Computed values

Measurements on LaGaO3 (Pnma) find a bulk modulus of 172 GPa (isothermal equation of state from diffraction to 2.2 GPa). lanthanum gallate (No. 74) was studied in PET-OMat-S (machine-learned potential), where its bulk modulus equals 158 GPa.

Bi₂S₂ICl (No. 156) was studied in PET-MAD-S 1.6+D3(BJ) (machine-learned potential), where its Voigt–Reuss–Hill shear modulus equals 12.95 GPa, its Young's modulus E in the Hill approximation equals 32.98 GPa, its C11 equals 58.26 GPa, its C12 equals 23.00 GPa, its C13 equals 11.95 GPa and its C33 equals 27.58 GPa.

Ta2Ni2Zn3 (C2/m) was studied in DFT-r2SCAN, where its average distance from the Ta site to its 12 nearest neighbors equals 2.798 angstrom.

Zn₃Cd₅S₈ (No. 6) was studied in revPBE0, where its calculated band-gap energy equals 3.19 eV.